First-principles data

## hexagonal ZnKSb [#187], indium dopant on a zinc site, 1 in 8
HSE12s results
calculated widest band gap in the vicinity of the Fermi level: 0.761 eV
calculated HOMO-LUMO energy gap ΔEHL: 0.000 eV

## cubic Zn3N2 [#206], selenium dopant on a nitrogen site (site 1 of 2), 1 in 16
hybrid DFT (HSE06) results
calculated widest band gap in the vicinity of the Fermi level: 0.700 eV
calculated HOMO-LUMO energy gap ΔEHL: 0.000 eV
experiment: Zn3N2 (anti-bixbyite, Ia-3): optical gap = 1.49 eV (direct; sputtered polycrystalline film with about 5 at.% oxygen, Tauc plot)

## GaSe, two-dimensional (2D) nanosheet
DFT (r2SCAN) results
calculated widest band gap in the vicinity of the Fermi level: 2.337 eV
calculated HOMO-LUMO energy gap ΔEHL: 2.337 eV

## monoclinic Gd6AsO8 [#8], far pair
HSE12s results
calculated widest band gap in the vicinity of the Fermi level: 2.619 eV
calculated HOMO-LUMO energy gap ΔEHL: 2.619 eV
total magnetic moment per cell: 84 μB
largest atomic spin magnetic moment: 6.954 μB

## ZrTiPt2Si2 [P-4m2]
hybrid DFT (HSE06) results
calculated widest band gap in the vicinity of the Fermi level: 1.756 eV
calculated HOMO-LUMO energy gap ΔEHL: 1.756 eV

## SnBiSe [P3m1], neutral Bi vacancy (next to 3 Bi and 3 Se), 24-atom cell
r2SCAN+rVV10 results
calculated widest band gap in the vicinity of the Fermi level: 0.267 eV
calculated HOMO-LUMO energy gap ΔEHL: 0.000 eV

## monoclinic Al5GaN5P [#8], neutral aluminum vacancy (site 2 of 5), 36-atom cell
DD-r2SCANH results
calculated widest band gap in the vicinity of the Fermi level: 1.537 eV
calculated HOMO-LUMO energy gap ΔEHL: 0.000 eV
total magnetic moment per cell: 1 μB
largest atomic spin magnetic moment: 0.462 μB

## Mg3CdTe4 [P-4m2], Bi substituting for Te (next to 2 Cd and 2 Mg), 1 in 16
hybrid DFT (HSE06) results
remark: doubtful
calculated widest band gap in the vicinity of the Fermi level: 1.393 eV
total magnetic moment per cell: 1 μB
largest atomic spin magnetic moment: 0.340 μB
experiment: Mg3CdTe4 (alloy, F-43m): band gap = 2.8 eV (film)

## orthorhombic SnCdAg2S2Se2 [#42]
hybrid DFT (HSE06) results
calculated widest band gap in the vicinity of the Fermi level: 0.924 eV
calculated HOMO-LUMO energy gap ΔEHL: 0.924 eV

## rhombohedral SnGa2I6 [#146], lead dopant on a tin site, 1 in 4
r2SCAN+D3(BJ) results
calculated widest band gap in the vicinity of the Fermi level: 2.270 eV
calculated HOMO-LUMO energy gap ΔEHL: 2.270 eV

## CrVO4-type PVO4 [#63]
hybrid DFT (HSE06) results
remark: not the ground state
calculated widest band gap in the vicinity of the Fermi level: 2.891 eV
calculated HOMO-LUMO energy gap ΔEHL: 2.891 eV
largest atomic spin magnetic moment: 1.648 μB
experiment: ordered moment = 0.8 μB (for V, 2 K, neutron powder diffraction)

## ZrRuI6 [P31m], Sc substituting for Zr, 1 in 6
DD-r2SCANH results
remark: doubtful
calculated widest band gap in the vicinity of the Fermi level: 1.376 eV

## orthorhombic Si4C3Ge [#26], neutral germanium on the silicon site (next to 2 C), 32-atom cell
DD-r2SCANH results
calculated widest band gap in the vicinity of the Fermi level: 1.356 eV
calculated HOMO-LUMO energy gap ΔEHL: 1.356 eV

## hexagonal Mo3Ni2O8 [#186]
HSE03 results
calculated widest band gap in the vicinity of the Fermi level: 2.505 eV
calculated HOMO-LUMO energy gap ΔEHL: 2.505 eV
largest atomic spin magnetic moment: 1.738 μB
experiment: band gap = 1.7 eV (polar hexagonal A2Mo3O8 (kamiokite type), single crystal, optical transmittance), ordered moment = 1.1 μB (hexagonal, polar honeycomb M2Mo3O8 type, single crystal, for Ni, 2 K, single-crystal neutron diffraction)

## monoclinic AlIn2PSb2 [#8], neutral phosphorus on the aluminum site (next to 2 P and 2 Sb), 36-atom cell
DD-RSH-CAM results
calculated widest band gap in the vicinity of the Fermi level: 0.778 eV
calculated HOMO-LUMO energy gap ΔEHL: 0.778 eV

## monoclinic ordered InTe0.25S0.75 [#6], neutral tellurium vacancy, 32-atom cell
HISS results
calculated widest band gap in the vicinity of the Fermi level: 1.924 eV
calculated HOMO-LUMO energy gap ΔEHL: 1.924 eV

## Ba2BiTaO6 [C2/m], Ge substituting for Ta, 1 in 4
B3LYP results
calculated widest band gap in the vicinity of the Fermi level: 2.723 eV
calculated HOMO-LUMO energy gap ΔEHL: 0.000 eV
largest atomic spin magnetic moment: 0.073 μB
experiment: Ba2BiTaO6 (R-3): band gap = 3.2 eV (film, 40 nm, optical absorption)

## Hf4SSe7 [P3m1]
HSE12s results
calculated widest band gap in the vicinity of the Fermi level: 1.123 eV
calculated HOMO-LUMO energy gap ΔEHL: 1.123 eV

## orthorhombic VTiO4 [#26]
r2SCANh results
calculated widest band gap in the vicinity of the Fermi level: 1.541 eV
calculated HOMO-LUMO energy gap ΔEHL: 1.541 eV
largest atomic spin magnetic moment: 0.796 μB

## CdZn3O4 [Pm], Ga substituting for Zn (site 2 of 3), 1 in 12
hybrid DFT (HSE06) results
calculated widest band gap in the vicinity of the Fermi level: 1.692 eV
calculated HOMO-LUMO energy gap ΔEHL: 0.000 eV
experiment: CdZn3O4 (alloy, P63mc): band gap = 2.46 eV (film, near-band-edge luminescence)

## trigonal CdAg3RbC6N6 [#149], neutral carbon vacancy, 34-atom cell
hybrid DFT (HSE06) results
calculated widest band gap in the vicinity of the Fermi level: 2.991 eV
calculated HOMO-LUMO energy gap ΔEHL: 2.991 eV
total magnetic moment per cell: 2 μB
largest atomic spin magnetic moment: 1.251 μB

## rhombohedral NbBiBa2O6 [#148], neutral oxygen vacancy, 30-atom cell
DD-RSH-CAM results
calculated widest band gap in the vicinity of the Fermi level: 2.413 eV
calculated HOMO-LUMO energy gap ΔEHL: 2.413 eV
experiment: NbBiBa2O6 (double perovskite, R-3): band gap = 2.8 eV (film, 300 K, UV-vis-NIR absorption)

## tetragonal Al2CO [#122], neutral helium at an interstitial site, 32-atom cell
rVV10 results
calculated widest band gap in the vicinity of the Fermi level: 2.024 eV
calculated HOMO-LUMO energy gap ΔEHL: 2.024 eV

## tetragonal Ba3SiO5 [#140], strontium dopant on a barium site (8-fold site), 1 in 12
hybrid DFT (HSE06) results
calculated widest band gap in the vicinity of the Fermi level: 4.979 eV
calculated HOMO-LUMO energy gap ΔEHL: 4.979 eV